| Compound | Space group | Case | Functional | Remark | Result | measured |
|---|---|---|---|---|---|---|
| Y2TaNbO8 | C2, No. 5 | N atom occupying an O lattice site (NO) (site 2 of 4), doped with 12.5% nitrogen | mBJ | doubtful | calculated largest gap near EF 2.706 eV | - |
| Zn2Ga3AlO8 | R-3m | neutral O vacancy (next to 3 Ga and 1 Zn), 28-atom cell | DFT (PBEsol) | - | calculated largest gap near EF 1.451 eV; calculated ε(lowest unoccupied) − ε(highest occupied) 1.451 eV | - |
| tetragonal chalcocite (Cu2S) | - | - | DFT (LDA) | - | calculated largest gap near EF 0.701 eV; calculated ε(lowest unoccupied) − ε(highest occupied) 0.701 eV | Cu2S (phase not stated): band gap = 1.2 eV (0 K) |
| β-Si3N4 | P63/m | neutral Si interstitial, 28-atom cell | DFT (PBEsol) | - | calculated largest gap near EF 2.450 eV; calculated ε(lowest unoccupied) − ε(highest occupied) 0.377 eV | undoped Si3N4 (amorphous): band gap = 5.0 eV (approximate value) |
| wurtzite ZnTe | P6_3mc, No. 186 | neutral Te-site vacancy (VTe), supercell of 36 atoms | DFT (PBE) | - | calculated largest gap near EF 1.244 eV; calculated ε(lowest unoccupied) − ε(highest occupied) 1.244 eV | ZnTe (P63mc): band gap = 2.3 eV (nanostructure, micro-photoluminescence of single nanowires at room temperature) |
| Al6P4AsSb | Cm, No. 8 | neutral P-on-Al antisite defect (PAl) (site 2 of 6), supercell of 36 atoms | HSE06@PBE | - | calculated largest gap near EF 0.869 eV; calculated ε(lowest unoccupied) − ε(highest occupied) 0.869 eV | - |
| LaP3O9 | C222_1, No. 20 | - | DFT (r2SCAN) | - | calculated largest gap near EF 5.696 eV; calculated ε(lowest unoccupied) − ε(highest occupied) 5.696 eV | - |
| ScGaAl2S6 | R3, No. 146 | - | DFT (PBE) | - | calculated largest gap near EF 1.727 eV; calculated ε(lowest unoccupied) − ε(highest occupied) 1.727 eV | - |